DFT results

antimonselite (Sb2Se3), -1% isotropic strain within the (100) plane
functional: rVV10
remark: without LO-TO splitting
top optical phonon: 206 cm⁻¹
observed: Sb2Se3 (Pnma): highest zone-centre phonon 213 cm⁻¹ (at 300 K, by Raman spectroscopy, on a single crystal)

MnCoGa (I4mm)
functional: r2SCAN
remark: without LO-TO splitting
top optical phonon: 271 cm⁻¹

MgZnSn2As4 (I-4), (100) plane strained biaxially by +2%, remaining dimensions unchanged
functional: PBEsol
remark: without LO-TO splitting
top optical phonon: 283 cm⁻¹

In2Al2N3As (Cmm2), at 4.5 GPa
functional: r2SCAN
remark: without LO-TO splitting
top optical phonon: 644 cm⁻¹

Pb3Sn2SeTe4 (I4mm), +2.4% uniaxial deformation along [100]
functional: r2SCAN
remark: without LO-TO splitting
top optical phonon: 141 cm⁻¹

AgZrTa (Cmme)
functional: PBEsol
remark: without LO-TO splitting
top optical phonon: 180 cm⁻¹

CsKHgO2 (I4mm)
functional: PBEsol
remark: without LO-TO splitting
top optical phonon: 618 cm⁻¹

Zr4PdZn (P4/mmm)
functional: PBEsol
remark: without LO-TO splitting
top optical phonon: 220 cm⁻¹

1T-NbTe2, under 1 GPa
functional: BEEF-vdW
remark: without LO-TO splitting
top optical phonon: 256 cm⁻¹
observed: NbTe2 (monoclinic distorted 1T, C2/m) at ambient pressure: highest zone-centre phonon 254.1 cm⁻¹ (Raman spectroscopy)

Cu2In2STe3 (C2)
functional: MACE-MPA-0 (machine-learned potential)
remark: without LO-TO splitting
top optical phonon: 260 cm⁻¹

Nb2WMo (Fm-3m)
functional: SevenNet-0 (machine-learned potential)
remark: without LO-TO splitting
top optical phonon: 163 cm⁻¹

InNiSb (F-43m)
functional: r2SCAN
remark: without LO-TO splitting
top optical phonon: 159 cm⁻¹

Sr2YScAg4Zn2 (C222)
functional: PBEsol
remark: without LO-TO splitting
top optical phonon: 200 cm⁻¹

Mg4ZnO5 (R3m)
functional: SevenNet-l3i5 (machine-learned potential)
remark: without LO-TO splitting
top optical phonon: 614 cm⁻¹

Na3InI2Cl4 (P-1), +3% isotropic strain within the (001) plane
functional: PET-OMAD-S+D3(BJ) (machine-learned potential)
remark: without LO-TO splitting
top optical phonon: 228 cm⁻¹

Ge5Si2C (P3m1)
functional: r2SCAN
remark: without LO-TO splitting
top optical phonon: 743 cm⁻¹